- B2 ScAu: r2SCAN0 volume 19.3 Å³ per atom [experiment: volume = 19.14 Å³/atom (diffraction)]
- B2 TlBr, on the r2SCAN+rVV10 structure: DFT-r2SCAN electronic permittivity 5.67 [experiment: electronic permittivity = 5.34 (290 K)]
- triclinic BaPd(IO3)4 in No. 1: revPBE (remark: it relaxed far from the starting structure) volume 20.2 Å³ per atom [experiment: volume = 16.60 Å³/atom (293 K, diffraction)]
- RbCu2VS4 in Ama2: DFT-PBEsol calculated least direct gap 1.23 eV [experiment: band gap = 1.45 eV (optical measurement)]